DFT results

PBEsol gives Ba2MnFeO6 (space group P4/mmm) (+2% biaxial strain in the (001) plane) a volume of 12.0 Å³ per atom.

PBEsol gives SnPbSTe (space group P2/m) a density of 7.178 g/cm³ and a mean distance to the nearest neighbour of 2.984 Å.

MEAM (force field) gives delta-TiN (+1.5% biaxial strain parallel to (001)) a lowest optical phonon at the zone centre (negative if imaginary) of 415.8 cm⁻¹.

PBEsol predicts that the lithium palladium bromide Li₂PdBr₄ (space group P4/mmm) has a density of 4.196 g/cm³, a mean distance to the nearest neighbour of 2.595 Å, a lattice constant a of 6.901 Å, a lattice constant c of 3.655 Å and a mean distance from the Li site to its 8 nearest neighbours of 3.049 Å.

PBEsol predicts that AuHg (space group P63/mmc) has a formation energy of 0.01 eV per atom.

PBEsol gives β-brass (CuZn) (space group Pm-3m) a volume of 12.4 Å³ per atom. Experiment gives it a volume of 12.77 Å³/atom (diffraction).

PET-OMAD-S (machine-learned potential) gives HgCdSe2 (space group P3m1) an elastic constant C44 of 11.54 GPa, a Poisson's ratio (Hill average) of 0.379, a longitudinal speed of sound in a polycrystal of 3.156 km/s, a transverse speed of sound in a polycrystal of 1.395 km/s and an elastic Debye temperature of 153.5 K.

revPBE gives the gallium aluminum arsenide Ga₂AlAs₃ (space group Imm2) (under uniaxial strain of +3% in the [010] direction) (remark: without LO-TO splitting) a highest zone-center phonon of 334 cm⁻¹.

GFN1-xTB (tight binding) gives the molybdenum rhenium sulfide Mo₃ReS₈ (space group P6̄m2) (under uniaxial strain of +1% in the [112̄0] direction) a volume of 17.8 Å³ per atom.

PBE predicts that MnSiCO (space group Cm) (-0.75% biaxial strain in the (001) plane) has a volume of 11.2 Å³ per atom.

PBE gives intermetallic Fe₅Rh₄Ni (space group P4/m) a density of states within about 0.2 eV of the Fermi level of 1.121 states/eV per atom, a spin polarisation near the Fermi level of -81.05 % and a largest spin moment on one atom of 3.219 μB.

PET-MAD-S 1.6 (machine-learned potential) gives TiVSiN (space group R3m) (under an applied pressure of 1.5 GPa) a volume of 11.7 Å³ per atom.

rev-vdW-DF2 predicts that PbSi₃C₃Sn (space group P3m1) (under uniaxial strain of +3% in the [112̄0] direction) has a uniaxial stress, positive in tension of 6.137 GPa.

rev-vdW-DF2 predicts that In₂B₃N₅ (space group Fmm2) (under an applied pressure of 1.5 GPa) has a lattice constant a of 6.118 Å, a lattice constant b of 14.24 Å, a lattice constant c of 5.128 Å, a density of 4.938 g/cm³, a mean distance to the nearest neighbour of 1.572 Å and a shortest distance from In to its first shell of neighbours of 1.977 Å.

PBE+U predicts that the cobalt niobium oxide Co₃Nb₂O₈ (space group C2/c) has a formation energy of -2.24 eV per atom.

HSE03 gives CrYAsS (space group P4/nmm) a magnetic moment of 0.00 μB per atom.

PBE gives PtNi (space group P4/nmm) a density of states within about 0.2 eV of the Fermi level of 1.450 states/eV per atom, a mean Fermi velocity of 2.795 10⁵ m/s, a spin polarisation near the Fermi level of -49.11 %, a largest spin moment on one atom of 0.729 μB, a Drude plasma energy (mean over directions) of 6.303 eV and a Drude plasma energy (in the basal plane) of 6.663 eV. In experiments on Ni0.5Pt0.5 (alloy, Fm-3m), the ordered moment is 0.28 μB (for Ni, magnetic diffuse neutron scattering).

PBE predicts that the indium scandium oxide InScO₃ (space group P3m1) has a formation energy of -2.42 eV per atom.

MACE-MPA-0 (machine-learned potential) gives In₅SbAs₄ (space group R3m) a lowest optical phonon at the zone centre (negative if imaginary) of 26.56 cm⁻¹.

PBE+D3(BJ) predicts that the tantalum iridium sulfide TaIrS₄ (space group P2/m) has a density of states within about 0.2 eV of the Fermi level of 0.247 states/eV per atom.

LDA (VWN) gives CsCl-type CoTi (remark: doubtful) a density of states within about 0.2 eV of the Fermi level of 1.427 states/eV per atom and a mean Fermi velocity of 3.063 10⁵ m/s.

HSE06@PBE gives the zinc tin oxide ZnSnO₂ (space group Imma) a calculated band gap of 2.11 eV.

PBE gives the lead zirconium titanium oxide Pb₂ZrTiO₆ (space group Pmm2) a formation energy of -2.36 eV per atom.

r²SCANh predicts that In₆SbAs₅ (space group P3m1) (under uniaxial strain of -1% in the [0001] direction) (remark: doubtful: the run may have ended in a false, metastable or unconverged electronic or spin state) has a calculated band gap of 0.27 eV.